(001) cubic manganese monogermanide surface in No. 198, 7.0 Å thin film / rSCAN (remark: doubtful) / work function: 4.51 eV
BiSbSeTe2 in R3m / PBE+D3(BJ) (remark: doubtful: the gap is so narrow that the bands may be crossed or inverted) / computed band gap: 0.14 eV
(0001) C40 tantalum disilicide surface, 6.6 Å thin film / PBEsol / mean distance to the nearest neighbour: 2.586 Å / distance between the film's outermost nuclei: 4.508 Å / shortest distance between two atoms: 2.536 Å
Mg2Si2AsP3 in C2 / PBEsol / longitudinal speed of sound in a polycrystal: 6.506 km/s / transverse speed of sound in a polycrystal: 3.387 km/s / elastic Debye temperature: 407.0 K
tetragonal La2BiO2 (lanthanum bismuth oxide) in No. 139 / PBEsol (remark: doubtful) / density of states within about 0.2 eV of the Fermi level: 0.156 states/eV per atom
Ga2SeS in P3m1, sheet, 4 layers / PBE+D3(BJ) / hole mass (harmonic mean over directions): 2.579 m_e
trigonal InAlPAs in No. 156, substitutional Zn on the Al site (site 1 of 3), 1-in-9 replacement / r2SCAN / substitution energy: 1.28 eV
trigonal BaSr2O3 (barium strontium oxide) in No. 164 / MACE-MPA-0 (machine-learned potential) / volume: 18.9 Å³/atom
cubic CsRbSnI6 (cesium rubidium tin iodide) in No. 216 / LDA / volume: 38.4 Å³/atom
full-Heusler Co2CrSi / PBE / net magnetic moment: 1.00 μB/atom
tetragonal Y2AsPO8 in No. 119 / HSE06@PBE / computed band gap: 6.05 eV
(110) tetragonal RbNaClI surface in No. 99, 12.9 Å thin film / SCAN / computed band gap: 4.47 eV
tetragonal TaMoCo6 intermetallic in No. 123, substitutional Re on the Mo site, 1-in-4 replacement / rSCAN (remark: doubtful: it includes the strain energy of another functional's geometry) / substitution energy: 0.18 eV
ZrPtSi in Pnma / PBE / volume: 16.6 Å³/atom; vs experiment: volume = 16.17 Å³/atom (295 K, diffraction)
(100) tetragonal perovskite barium lead oxide surface, 12.0 Å thin film / PBE+D3 (remark: doubtful: the gap is so narrow that the bands may be crossed or inverted) / computed band gap: 0.08 eV
orthorhombic ditantalum pentoxide in No. 55, substitutional W on the Ta site, 1-in-8 replacement / r2SCAN / lattice constant a: 5.630 Å / lattice constant b: 12.00 Å / lattice constant c: 3.572 Å / mean distance from the doped site to its 5 nearest neighbours: 1.885 Å / change in volume per atom: -0.213 %